Simulation summary

| Crystal | Theory | D<sub>calc</sub> [g/cm^3] | Mean nearest-neighbour (NN) spacing [Å] | a-axis length [Å] | Length of lattice vector c [Å] | Shortest interatomic distance involving Ti [Å] | measured |
|---|---|---|---|---|---|---|---|
| rhombohedral BaO<sub>3</sub>Ti | DFT-r2SCAN | 5.944 | 2.053 | 5.680 | 6.994 | 1.872 | a = 5.655, c = 6.955 Å (diffraction); BaO3Ti (P4mm): density = 6 g/cm³ (300 K) |